Simulation summary

compound; space group; system; functional; remark; result; expt.
ordered Hg0.2Zn0.8Te; R3m; pressure: 1.5 GPa; HSE06 hybrid DFT; -; computed VBM–CBM gap 1.4 eV; -
Ca-In-Bi compound CaIn4Bi2; C2/m; -; HSE12; -; atomic volume 28 A^3/atom; -
Br1 C1 Cl1 N2 Sr2; Cm; -; GGA-PBEsol; -; computed VBM–CBM gap 4.2 eV; -
Be4S3O; P-43m; on the lattice of Be4Se3O; GGA-PBEsol; without LO-TO splitting; highest-frequency Γ mode without LO–TO splitting 630 cm⁻¹; -
Ag1 Cd1 Cu1 Si1 Te4; I-4; -; r2SCAN meta-GGA; -; conduction-band effective mass 0.08 m_0; -
rock-salt CaSe; Fm-3m; -; HISS; -; atomic volume 26 A^3/atom; -
copper oxide (CuO); P3m1; -; GGA-PBEsol; without LO-TO splitting; highest-frequency Γ mode without LO–TO splitting 476 cm⁻¹; CuO (monoclinic tenorite, C2/c): highest zone-centre phonon 633.5 cm⁻¹ (powder, in situ Raman)
Hf2SnSb3; P-4m2; +2.25% biaxial strain in the (100) plane, other dimensions held; r2SCAN meta-GGA; -; lowest zone-centre optic mode frequency (negative when imaginary) 51.36 cm⁻¹; -
ordered Li0.5Rb0.5NaSe; P4mm; -; PET-OMat-S+D3(BJ) (machine-learned potential); -; lowest zone-centre optic mode frequency (negative when imaginary) -96.64 cm⁻¹; -
V-W-Ir-Ni compound VWIrNi; Pmmm; -; r2SCAN+rVV10; -; "density of states within about 0.2 eV of the Fermi energy 0.531 states/eV per atom; mean magnitude of the group velocity on the Fermi surface 4.962 10⁵ m/s; unscreened plasma energy averaged over polarisation directions 5.685 eV; bulk resistivity × MFP, directional mean 9.005 10⁻¹⁶ Ω m²"; -
TaAgAl; Imma; -; HSEsol; -; computed VBM–CBM gap 0.0 eV; -
Al-Ni-Cu compound AlNi2Cu3; P6/mmm; -; HSE06 hybrid DFT; -; computed VBM–CBM gap 0.0 eV; -
ordered Cd0.5Zn0.5Se0.25Te0.75; R3m; -; GGA-PBEsol; -; atomic volume 29 A^3/atom; -
ordered K0.5Rb1.5PdH2; Amm2; uniaxial [010] strain of -2.4%, laterally clamped; MACE-MPA-0 (machine-learned potential); -; lowest zone-centre optic mode frequency (negative when imaginary) 44.29 cm⁻¹; -
ScCu5; F-43m; -; SCAN; -; atomic volume 13 A^3/atom; -
titanium tungsten aluminum carbide (Ti3W3Al2C4); P3m1; -; GAM; -; atomic volume 12 A^3/atom; -
ordered Ga0.6Al0.4N; I-4m2; pressure: 6 GPa; GGA-PBEsol; without LO-TO splitting; highest-frequency Γ mode without LO–TO splitting 803 cm⁻¹; -
rhombohedral Ba2BiTaO6; -; biaxially strained by -2% in the (10-10) plane; GGA-PBEsol; -; static k value 63; -
Mg-Ti-Pt compound MgTiPt6; P4/mmm; -; r2SCAN meta-GGA; -; atomic volume 15 A^3/atom; -
zirconium platinum germanide (ZrPtGe); F-43m; -; AM05; -; conduction-band effective mass 1.10 m_0; -
barium strontium gallium oxide (Ba2SrGa2O6); C2/m; -; HSE06 hybrid DFT; -; computed minimum direct band gap 4.132 eV; -
RuIr; P3m1; -; r2SCAN meta-GGA; -; ρλ product along [001] 7.755 10⁻¹⁶ Ω m²; -
Cd2 S2 Te1 Zn1; P3m1; -; Stillinger-Weber (force field); -; incompressibility 68 GPa; -
TaSn2; I4/mcm; -; HSE06 hybrid DFT; -; atomic volume 22 A^3/atom; TaSn2 (Fddd): volume 22.04 Å³/atom (diffraction)
Ga5AlP6; P3m1; -; GFN1-xTB (tight binding); -; atomic volume 22 A^3/atom; -
BeCd3S4; I-42m; -; MACE-MPA-0 (machine-learned potential); -; atomic volume 22 A^3/atom; -
21R-SiC; -; uniaxial strain ε = +2.4% along [1-100]; r2SCAN meta-GGA; -; "lowest zone-centre optic mode frequency (negative when imaginary) 127.6 cm⁻¹; average high-frequency dielectric constant 6.653; static refractive index n(0) averaged over directions 2.579"; "unstrained SiC (phase not stated): electronic permittivity 6.7 (approximate); unstrained SiC (β): refractive index 2.63 (red light)"
gold cobalt phosphide (AuCoP); F-43m; -; rev-vdW-DF2; -; "density of states within about 0.2 eV of the Fermi energy 0.648 states/eV per atom; mean magnitude of the group velocity on the Fermi surface 4.235 10⁵ m/s; spin polarization ratio near the Fermi energy -9.73 %; max. atomic spin moment m_s 1.082 Bohr magnetons"; -
BaSe3; C2/m; -; mBEEF; -; atomic volume 30 A^3/atom; BaSe3 (P-421m): volume 28.15 Å³/atom (diffraction)
Nb-Mo-Zn compound Nb2MoZn; P4/mmm; -; rSCAN; doubtful: it includes the strain energy of another functional's geometry; E_f -0.1 eV per atom; -
potassium gallium fluoride (KGaF3); P-1; -; GGA-PBEsol; -; computed VBM–CBM gap 4.7 eV; -
Re-Co-Zn compound Re2CoZn; P4mm; -; PET-OMat-S (machine-learned potential); -; incompressibility 213 GPa; -